compound; space group; case; theory; result; expt.
rubidium tin chloride (Rb2SnCl6); Fm-3m; under an applied pressure of 1 GPa; RPBE; calculated minimum vertical band gap 2.563 eV; Rb2SnCl6 (Fm-3m) at ambient pressure: optical gap 4.42 eV (powder, diffuse reflectance)
rhombohedral Sb; R-3m; (0001) plane strained biaxially by +2%, remaining dimensions unchanged; DFT (LDA); minimum optical phonon frequency ω_min at the Γ point (imaginary modes negative) 92.99 cm-1; -